With DFT (PBEsol), we obtain for Ag1 In1 (space group P4/mmm) a density of states within about 0.2 eV of the Fermi level of 0.332 states/eV per atom and a mean Fermi velocity of 12.41 10⁵ m/s.
With DFT (PBEsol), we obtain for Li2NbOsS6 (space group R-3) (at 6 GPa) a density of states within about 0.2 eV of the Fermi level of 0.664 states/eV per atom.
With DFT (PBE), we obtain for C4 Hf1 Nb1 Ta2 (space group Cmmm) (ε_[100] = -3%, uniaxial) a density of states within about 0.2 eV of the Fermi level of 0.317 states/eV per atom, an energy relative to the unstrained cell of 16.08 meV/atom and a uniaxial stress, positive in tension of -15.48 GPa.
With DFT (LDA), we obtain for As2 Se3 V3 (space group P-62m) (remark: not the ground state) a density of states within about 0.2 eV of the Fermi level of 0.831 states/eV per atom, a spin polarisation near the Fermi level of 40.61 % and a largest spin moment on one atom of 1.177 μB.
Calculations on FeMn2CSn (space group P4/mmm) with DFT (PBEsol) yield a density of states within about 0.2 eV of the Fermi level of 0.901 states/eV per atom, a spin polarisation near the Fermi level of -12.82 % and a largest spin moment on one atom of 1.282 μB.
Calculations on Bi1 Cl6 Cs2 In1 (space group P4/mmm) (shear strain of +1.5% between the [110] and [001] directions) with DFT (PBEsol) (remark: doubtful) yield a density of states within about 0.2 eV of the Fermi level of 0.165 states/eV per atom.
Calculations on Re3Fe3Pt2 (space group Amm2) (-4.5% uniaxial strain along [001]) with DFT (PBEsol) yield a density of states within about 0.2 eV of the Fermi level of 0.771 states/eV per atom, a spin polarisation near the Fermi level of 38.48 %, a largest spin moment on one atom of 1.846 μB, an energy relative to the unstrained cell of 36.09 meV/atom and a uniaxial stress, positive in tension of -19.45 GPa.
In experiments on NiO (Fm-3m), the shear modulus is 84 GPa (298 K, fully dense), the Young's modulus is 220 GPa (298 K, fully dense), the C11 is 344.6 GPa (bunsenite, single crystal, 298 K), the C12 is 125 GPa (298 K, ultrasonic) and the C44 is 110 GPa. Calculations on rock-salt NiO with DFT (PBEsol) (remark: not the ground state) yield a density of states within about 0.2 eV of the Fermi level of 0.929 states/eV per atom, a shear modulus (Hill average) of 53.63 GPa, a Young's modulus (Hill average) of 146.2 GPa, an elastic constant C11 of 261.3 GPa, an elastic constant C12 of 135.7 GPa and an elastic constant C44 of 48.26 GPa.
In experiments on Rh (Fm-3m), the shear modulus is 154.2 GPa, the Young's modulus is 378 GPa (fcc, 293 K, dynamic), the C11 is 412.6 GPa (single crystal, 300 K) and the C44 is 184 GPa (single crystal). With DFT (PBE), we obtain for Rh (space group Fm-3m) a density of states within about 0.2 eV of the Fermi level of 1.383 states/eV per atom, a mean Fermi velocity of 5.853 10⁵ m/s, a shear modulus (Hill average) of 155.0 GPa, a Young's modulus (Hill average) of 387.2 GPa, an elastic constant C11 of 414.0 GPa and an elastic constant C44 of 186.7 GPa.
Experiment gives unstrained MnNiSb (F-43m) an ordered moment of 3.79 μB (for Mn, 15 K, polarized neutron scattering). Calculations on MnNiSb (space group F-43m) (on the lattice of MnPtSb) with DFT (r2SCAN) yield a density of states within about 0.2 eV of the Fermi level of 0.390 states/eV per atom, a mean Fermi velocity of 6.601 10⁵ m/s, a spin polarisation near the Fermi level of 37.16 % and a largest spin moment on one atom of 4.185 μB.
Measurements on La1 Mn1 Si1 (P4/nmm) find an ordered moment of 3.27 μB (for Mn, at 1.4 K, by neutron diffraction, on a polycrystal). With DFT (PBEsol), we obtain for La1 Mn1 Si1 (space group P4/nmm) a density of states within about 0.2 eV of the Fermi level of 0.809 states/eV per atom, a spin polarisation near the Fermi level of -66.09 % and a largest spin moment on one atom of 1.828 μB.
Calculations on an atomically thin sheet of Lu1 S2 Se2 Ta1 (ε_biax = +0.5% in plane) with DFT (PBEsol) yield a density of states within about 0.2 eV of the Fermi level of 0.132 states/eV per atom, an energy relative to the unstrained cell of 0.309 meV/atom and a mean in-plane stress, positive in tension of 0.353 N/m.
With rev-vdW-DF2, we obtain for Mo1 Se4 Sn1 (space group P-6m2) (biaxially strained by +0.75% in the (0001) plane) a density of states within about 0.2 eV of the Fermi level of 0.314 states/eV per atom.
With DFT (LDA), we obtain for L12 TiAl3 (space group Pm-3m) a density of states within about 0.2 eV of the Fermi level of 0.586 states/eV per atom.
Calculations on Bi1 Nb1 O6 Sr2 (space group P4/mmm) with LAK yield a density of states within about 0.2 eV of the Fermi level of 0.123 states/eV per atom.
With DFT (PBE), we obtain for C1 N3 V4 (space group Pm-3m) a density of states within about 0.2 eV of the Fermi level of 0.748 states/eV per atom.
Calculations on Ge5 Pb1 Sn4 (space group R3m) with DFT (r2SCAN) yield a density of states within about 0.2 eV of the Fermi level of 0.092 states/eV per atom.
Calculations on HfVO4 (space group P4/mmm) (at 12 GPa) with DFT (r2SCAN) yield a density of states within about 0.2 eV of the Fermi level of 0.123 states/eV per atom, a spin polarisation near the Fermi level of 99.99 % and a largest spin moment on one atom of 1.084 μB.
Calculations on Hf3V2N5 (space group R-3m) (+3% biaxial strain in the (0001) plane, other dimensions held) with DFT (PBEsol) yield a density of states within about 0.2 eV of the Fermi level of 0.544 states/eV per atom, an energy relative to the unstrained cell of 35.10 meV/atom and a mean in-plane stress, positive in tension of 17.05 GPa.
With r2SCAN+rVV10, we obtain for As1 In2 Sb1 (space group P-4m2) a density of states within about 0.2 eV of the Fermi level of 0.397 states/eV per atom.
Calculations on Ge1 Si1 Ta1 Ti1 (space group Pmmm) ((001) in-plane biaxial strain of -4.5%, no out-of-plane cell relaxation) with DFT (PBEsol) (remark: doubtful: the average over energy may be far from the value at the Fermi level itself, and can even change the other way) yield a density of states within about 0.2 eV of the Fermi level of 0.483 states/eV per atom.
Calculations on Hf1 N5 Ti4 (space group Immm) with PBE+SOC yield a density of states within about 0.2 eV of the Fermi level of 0.418 states/eV per atom.
Calculations on Mn1 Mo1 O4 (space group Cmmm) with DFT (PBE) yield a density of states within about 0.2 eV of the Fermi level of 0.610 states/eV per atom, a spin polarisation near the Fermi level of -13.22 % and a largest spin moment on one atom of 2.756 μB.
With DFT (PBEsol), we obtain for WMoSe6 (space group P4/mmm) (remark: doubtful) a density of states within about 0.2 eV of the Fermi level of 0.694 states/eV per atom.